Calculated properties

crystal & space group & case & observed & functional & remark & result \\
\hline
Ra3BaSi2O4 & Pmn21 & - & - & r²SCAN & - & bulk modulus K 41 GPa \\
monoclinic PbHgF$_{4}$ & P2$_{1}$/m, No. 11 & - & - & LDA & - & net spin moment 0.00 Bohr magnetons per atom \\
hexagonal NdVGe$_{3}$ & P6$_{3}$/mmc, No. 194 & - & - & r²SCAN & 4f moments left out & maximum local magnetic moment 1.53 Bohr magnetons; magnetization 0.00 T; magnitude of the spin polarisation P at the Fermi energy 0.0 %; energy change from FM to the most stable non-FM ordering -136 meV per magnetic atom \\
tetragonal LiNb$_{2}$Ir$_{2}$Al$_{2}$ & P$\bar{4}$m2, No. 115 & - & - & r²SCAN & - & formation energy per atom -0.69 eV atom⁻¹ \\
Li2FeCrO4 & Pmm2 & - & - & r2SCAN+U & - & maximum local magnetic moment 3.89 Bohr magnetons; magnetization 0.00 T; energy change from FM to the most stable non-FM ordering -64 meV per magnetic atom \\
orthorhombic BaFe$_{2}$PdO$_{5}$ & Pmma, No. 51 & transition: Néel & - & r2SCAN linear response, Monte Carlo & - & T_N (linear response) 445 K \\
tetragonal BaYCo$_{2}$O$_{5}$ & P4/nmm, No. 129 & - & BaYCo2O5 (P4/mmm): volume 12.61 Å³/atom (diffraction) & HSE06 & - & atomic volume 12.6 Å³/atom \\
rhombohedral KAgF$_{3}$ & R$\bar{3}$c, No. 167 & - & - & r²SCAN & - & net spin moment 0.00 Bohr magnetons per atom \\
rhombohedral TlSnF$_{3}$ & R3m, No. 160 & - & - & r2SCAN+rVV10 & - & atomic volume 19.8 Å³/atom \\
tetragonal Na$_{2}$CaCl$_{4}$ & I$\bar{4}$2d, No. 122 & - & - & r2SCAN+rVV10 & - & calculated band-gap energy 6.01 eV \\
NdCrO4 & I41/amd & - & - & PBE & 4f moments left out & net spin moment 0.17 Bohr magnetons per atom \\
monoclinic Cu$_{2}$Hg$_{2}$S$_{3}$ & C2, No. 5 & - & - & r²SCAN & - & calculated band-gap energy 0.85 eV \\
V3Ni5Pt4 & I-4m2 & - & - & r²SCAN & - & maximum local magnetic moment 0.87 Bohr magnetons; magnetization 0.00 T; magnitude of the spin polarisation P at the Fermi energy 0.0 %; energy change from FM to the most stable non-FM ordering -16 meV per magnetic atom \\
KBa3Sn3Cl13 & R3 & - & - & r²SCAN & - & calculated band-gap energy 3.98 eV \\
orthorhombic BaAuI & Pnma, No. 62 & - & - & r2SCAN+rVV10 & - & formation energy per atom -1.32 eV atom⁻¹ \\
Ba2FeAl3O8 & P3 & - & - & r2SCAN+U & - & ρ$_{calc}$ 4.18 g/cm^3; E$_{compound}$ − E$_{competing}$ phases 30 meV atom⁻¹ \\
monoclinic La$_{2}$Si$_{2}$O$_{7}$ & C2/m, No. 12 & - & - & r²SCAN & - & net spin moment 0.00 Bohr magnetons per atom \\
hexagonal Na$_{2}$OsO$_{4}$ & P$\bar{6}$2m, No. 189 & - & - & r²SCAN & - & formation energy per atom -1.52 eV atom⁻¹ \\
orthorhombic EuGaO$_{3}$ & Pnma, No. 62 & - & - & the free ion's multiplets & - & effective magnetic moment of the free f ion at 300 K 3.1 Bohr magnetons \\
triclinic Sn$_{2}$C$_{8}$(P$_{2}$O$_{7}$) & P1, No. 1 & - & - & r2SCAN+rVV10 & - & net spin moment 0.00 Bohr magnetons per atom \\
rhombohedral K$_{4}$MgTe$_{3}$O$_{12}$ & R$\bar{3}$m, No. 166 & - & - & r²SCAN & - & ρ$_{calc}$ 4.36 g/cm^3; E$_{compound}$ − E$_{competing}$ phases 29 meV atom⁻¹; energy of cohesion 3.89 eV atom⁻¹ \\
trigonal Mn$_{4}$NBr$_{5}$ & P$\bar{3}$m1, No. 164 & - & - & r2SCAN+U+rVV10 & the magnetic order is undecided & maximum local magnetic moment 4.55 Bohr magnetons; magnetization 0.00 T; magnitude of the spin polarisation P at the Fermi energy 0.0 %; energy change from FM to the most stable non-FM ordering -155 meV per magnetic atom \\
orthorhombic BiCrO$_{3}$ & - & - & BiCrO3 (perovskite, C2/c): density 8.715 g/cm³ (from unit-cell volume) & r2SCAN+U & - & ρ$_{calc}$ 8.35 g/cm^3; E$_{compound}$ − E$_{competing}$ phases 57 meV atom⁻¹ \\
LaTc3Si2 & P6/mmm & - & - & r²SCAN & - & bulk modulus K 167 GPa \\
tetragonal CsNi$_{8}$Bi$_{8}$ & P4/m, No. 83 & - & - & r2SCAN+rVV10 & - & calculated band-gap energy 0.00 eV \\
tetragonal Li$_{4}$AsI & I4$_{1}$/amd, No. 141 & non-spin-polarized & - & r²SCAN & - & ρ$_{calc}$ 2.96 g/cm^3; energy of cohesion 2.71 eV atom⁻¹ \\
monoclinic BiSCl & P2$_{1}$/m, No. 11 & - & BiSCl (SbSI type, Pnma): band gap 1.89 eV & HSE06 & - & calculated band-gap energy 2.50 eV \\
SD-Li$_{2}$PO$_{2}$N & - & - & - & AFQMC on cohesion (with the RPA's size correction) & - & AFQMC cohesive energy 4.93 eV atom⁻¹; proportion of the cohesion energy arising from correlation effects 37 % \\
trigonal Li$_{2}$NbAs$_{2}$ & P$\bar{3}$m1, No. 164 & - & - & r²SCAN & the magnetic order is undecided & net spin moment 0.13 Bohr magnetons per atom \\
tetragonal V$_{4}$Al & I4/mmm, No. 139 & non-spin-polarized & - & r²SCAN & - & atomic volume 13.7 Å³/atom \\
triclinic Hg$_{3}$TcO$_{6}$ & P$\bar{1}$, No. 2 & - & - & r2SCAN+rVV10 & - & formation energy per atom -0.91 eV atom⁻¹ \\
tetragonal HfNi$_{2}$Si$_{3}$ & I4/mmm, No. 139 & - & - & r²SCAN & - & formation energy per atom -0.66 eV atom⁻¹ \\